DFT results

B2 ruthenium monoaluminide [Pm-3m] (P = 3 GPa) was studied in MS2, where its mean atomic volume equals 13.0 Å3/atom. Experiment gives RuAl (Pm-3m) at ambient pressure a volume of 13.39 Å³/atom (diffraction).
B2 PdMg was studied in optB86b-vdW, where its density of electronic states g(E) within roughly 0.2 eV on either side of the Fermi level equals 0.450 states/eV per atom, its Fermi velocity averaged over the Fermi surface equals 7.970 10⁵ m/s, its polarization-averaged intraband plasma energy equals 7.716 eV and its orientation-averaged ρλ product equals 7.954 10⁻¹⁶ Ω m².
Within B3LYP, AgScSe2 [P-3m1] ((0001) plane strained biaxially by -0.75%) is found to have a theoretical Eg^dir of 2.186 eV.
wurtzite cadmium(II) telluride was studied in rSCAN (remark: doubtful: it includes the strain energy of another functional's geometry), where its energy relative to zinc blende equals 3.23 meV atom⁻¹.
Within LDA, ordered Mg0.75Hg0.25Se [P-43m] is found to have a ΔEf of -0.98 eV atom⁻¹.
TiIrNiAl [P4mm] was studied in PBEsol (remark: without LO-TO splitting), where its ω_max(Γ) equals 356 cm⁻¹.
Heusler AlPd2Sc [Fm-3m] was studied in PBEsol, where its second-order elastic constant C44 equals 58.05 GPa, its polycrystalline Poisson's ratio ν (Hill average) equals 0.368, its speed of sound (longitudinal, polycrystalline) equals 5.178 km s⁻¹, its vt (polycrystal) equals 2.369 km s⁻¹ and its elastic-constant Debye temperature TD equals 317.5 K.
RuIrGeV [P4mm] was studied in PBEsol, where its theoretical VBM–CBM gap equals 0.00 eV.